With PBE0, we obtain for BaMg(TeO3)2 (Pnma) a calculated electronic band gap of 5.54 eV.
With DFT-r2SCAN, we obtain for CsSbP<sub>2</sub>O<sub>7</sub> (#5) a V/N of 17.6 Å³/atom.
Calculations on Ba<sub>2</sub>BiMgO<sub>6</sub> (barium bismuth magnesium oxide) (#225) with DFT-r2SCAN yield an incompressibility of 110 GPa.
Calculations on ZrF<sub>4</sub>·3H<sub>2</sub>O (#2) with r²SCAN+rVV10 yield a V/N of 8.9 Å³/atom. In the lab, it shows a volume of 9.37 Å³/atom (diffraction).
With DFT-r2SCAN, we obtain for the Ti-Mn compound TiMn<sub>2</sub> (#194) a solar absorption efficiency of a flat surface of 42 %, a daylight transmittance at a film thickness of 10 nm of 19 %, a localised surface plasmon Q factor (−ε<sub>1</sub>/ε<sub>2</sub>) for 633 nm light of 0.00, a reflectivity R(λ = 633 nm) of 57 %, a mean interband contribution to Im ε between 800 and 2500 nm of 41.6 and a mean absorption cross section per unit volume of a small sphere in water at wavelengths from 700 to 1350 nm of 3.4 μm² per μm³.
Calculations on KTlSe (potassium thallium selenide) (#160) with r²SCAN+rVV10 yield a net magnetization of 0.00 μ_B/atom.
With HSE06, without spin-orbit coupling, we obtain for CuBS<sub>2</sub> (#122) (wavelength: 355, thickness: 2000, diameter: 80, bias: 5, gap: HSE06, bands: semilocal) a calculated band gap energy E<sub>g</sub> of the photodiode material of 2.76 eV.
Calculations on CsTlCl<sub>2</sub> (cesium thallium chloride) (#225) (temperature: 600, bands: hse06, doping: 21) with Boltzmann transport with scattering in proportion to the density of states (r²SCAN's bands fitted to HSE06's, with spin-orbit coupling) yield a Seebeck coefficient at 600 K and an electron concentration of 10²¹ cm⁻³ with a scattering rate proportional to the density of states of -51 μV K⁻¹ and a Seebeck coefficient α with DOS-proportional scattering at a p-type doping level of 10²¹ cm⁻³ and 600 K of 183 μV K⁻¹.